Measurements on KMgF3 (Pm-3m) find a bulk modulus of 71.2 GPa (cubic perovskite, high-pressure synchrotron powder x-ray diffraction).
Task: estimate the r2SCANh result for perovskite potassium magnesium trifluoride.
Answer: bulk modulus B 80 GPa

Measurements on Y2O3 (Ia-3) find a bulk modulus of 145 GPa.
Q: What does vdW-DF2 give for C-type yttria?
A: The bulk modulus B is 130 GPa.

When NaNiO2 (C2/m) is measured, the bulk modulus is 119.6 GPa (monoclinic Jahn-Teller distorted layered, 290 K, high-pressure neutron powder diffraction).
Q: What does LDA, Reuss's bound, as under hydrostatic pressure give for monoclinic sodium nickelate?
A: The bulk modulus B is 134 GPa.

Experimentally, Yb2Ti2O7 (Fd-3m) has a bulk modulus of 219 GPa (high-pressure X-ray diffraction).
Task: estimate the PBE+D3 result for pyrochlore ytterbium titanate.
Answer: bulk modulus B 182 GPa

In the lab, HoPO4 (I41/amd) shows a bulk modulus of 152 GPa (zircon, single crystal, 300 K, high-pressure single-crystal XRD).
Q: What does rev-vdW-DF2 give for HoPO4 [I41/amd]?
A: The bulk modulus B is 152 GPa.

Measurements on Cu6Sn5 (C2/c) find a bulk modulus of 84.4 GPa (ultrasonic pulse-echo).
Q: What does HSE give for monoclinic Cu6Sn5?
A: The bulk modulus B is 84 GPa.

Q: What does BLYP give for eulytite-type BGO?
A: The bulk modulus B is 40 GPa.

Experiment gives MnAl2O4 (Fd-3m) a bulk modulus of 200 GPa (single crystal, Brillouin scattering).
Q: What does rev-vdW-DF2 give for manganese aluminum oxide spinel [Fd-3m, #227]?
A: The bulk modulus B is 186 GPa.